Calculated properties

compound, space group, system, experimental value, functional, remark, result
wurtzite cadmium sulphide, -, under uniaxial strain of +1% in the [11-20] direction, unstrained CdS (P63mc): volume 25.12 Å³/atom (diffraction), MACE-MPA-0+D3(BJ) (machine-learned potential), -, volume 25 Å^3/atom
Ga3NSb2, "I-4m2, no. 119", -, -, PBE, -, calculated Eg 0.0 eV
C8Mn6Ta7, "P6/m, no. 175", -, -, PBE, -, volume 11 Å^3/atom
Hf3N4 (hafnium(IV) nitride), "I-43d, no. 220", -, -, PBE, -, volume 16 Å^3/atom
Ga2InN3, "P6_3mc, no. 186", -, -, HSE06, -, calculated smallest direct gap 1.565 eV
N3TaTiW, "Pm, no. 6", at a pressure of 3 GPa, -, PBEsol, -, density of states N(E) averaged over approximately EF ± 0.4 eV 0.208 states/eV per atom
CuO (copper(II) oxide), "P4_2/mmc, no. 131", under uniaxial strain of +2% in the [100] direction, -, AM05, -, density of states N(E) averaged over approximately EF ± 0.2 eV 0.550 states/eV per atom; average band velocity magnitude at EF 2.999 10⁵ m/s
P-AlCTi3, -, -, -, WC, -, volume 14 Å^3/atom
MoSSe, -, "sheet, +1.6% uniaxial strain in its plane, at right angles to a shortest lattice vector, other dimensions held", -, LDA, doubtful, E_vac − E_VBM 6.3 eV
MoNbSe2Te2, "P-6m2, no. 187", -, -, LAK, -, density of states N(E) averaged over approximately EF ± 0.2 eV 0.777 states/eV per atom
Mo3Se8W, "Imm2, no. 44", -, -, r2SCAN+rVV10, -, volume 21 Å^3/atom
α-bismuth(III) oxide, "P2_1/c, no. 14", -, volume 16.51 Å³/atom (diffraction), r²SCAN, -, volume 17 Å^3/atom
GaInS2, -, freestanding sheet, -, optB86b-vdW, doubtful, electron affinity (EA) 4.7 eV
Ba3Bi2Sr, "Immm, no. 71", +1.5% (010) biaxial strain, -, PBE, -, calculated Eg 0.0 eV
1T-TaS2, P-3m1, -, -, r2SCAN+rVV10, doubtful: it includes the strain energy of another functional's geometry, E − E_2H 17.88 meV/atom
AlAs8In7, "Pmm2, no. 25", -, -, HSE06, -, calculated Eg 0.7 eV
Nb2Se6Ti, "R-3, no. 148", -, -, rev-vdW-DF2, -, volume 22 Å^3/atom
AsCdClSi, "P3m1, no. 156", at a pressure of 6 GPa, -, r²SCAN, doubtful: the gap is so narrow that the bands may be crossed or inverted, calculated smallest direct gap 0.182 eV
Al2LaO6Y, "R32, no. 155", at a pressure of 8 GPa, -, PBE, -, unit cell dimension a 5.295 angstrom; length of lattice vector c 12.82 angstrom; ρ_calc 6.048 g cm⁻³; mean NN distance 1.978 angstrom
Ba2LaCu3O7, Pmmm, at 10 GPa, -, PET-OMAD-S (machine-learned potential), -, volume 13 Å^3/atom
alpha-Sn, Fd-3m, at 1.5 GPa, "Sn (alpha-Sn, diamond structure, Fd-3m): highest zone-centre phonon 197 cm⁻¹ (film, Raman spectroscopy)", MACE-MPA-0 (machine-learned potential), without LO-TO splitting, highest Γ-point phonon frequency 163 cm⁻¹
O6Pb2SnTi, "I4mm, no. 107", -0.8% (001) biaxial strain, -, r²SCAN, -, calculated Eg 3.0 eV
MoS4W, "Pm, no. 6", +2.25% (001) biaxial strain, -, GFN1-xTB (tight binding), -, hole conductivity effective mass (directional harmonic mean) 0.726 m_e; E_strained − E_unstrained 11.16 meV/atom; mean in-plane normal stress in the tension-positive convention 4.474 GPa
CdHgS2, Cm, +0.5% uniaxial strain along [100], -, AM05, -, electron effective mass 0.06 m_e
As2Hf2S, "P-3m1, no. 164", -, -, GW (G0W0 from PBE), -, calculated smallest direct gap 1.168 eV
GaN, P63/mmc, -, GaN (F-43m): highest zone-centre phonon 552 cm⁻¹, PBE, without LO-TO splitting, highest Γ-point phonon frequency 576 cm⁻¹
CuAlSSe, Pmm2, -, -, PBEsol, -, isotropic aggregate VS 2.707 km/s; Debye temperature from elastic wave velocities 335.2 K
Ba3O4Sr, "Pm-3m, no. 221", -, -, PET-OMat-S (machine-learned potential), -, compression modulus 69 GPa
Si5Sn3, "P-43m, no. 215", under uniaxial strain of -2.4% in the [111] direction, -, GFN1-xTB (tight binding), -, volume 25 Å^3/atom
hexagonal InGaO3, P63/mmc, -4.5% biaxial strain in the (11-20) plane, "unstrained InGaO3 (β-Ga2O3 type, C2/m): band gap 3.3 eV (approximate)", GW (G0W0 from PBE), -, calculated Eg 3.4 eV
Si5Ge3, P-43m, at 2 GPa, -, LAK, -, hole conductivity effective mass (directional harmonic mean) 0.192 m_e
CeC3O6H3, "R3m, no. 160", -1% (0001) biaxial strain, -, PBEsol, doubtful, density of states N(E) averaged over approximately EF ± 0.4 eV 0.512 states/eV per atom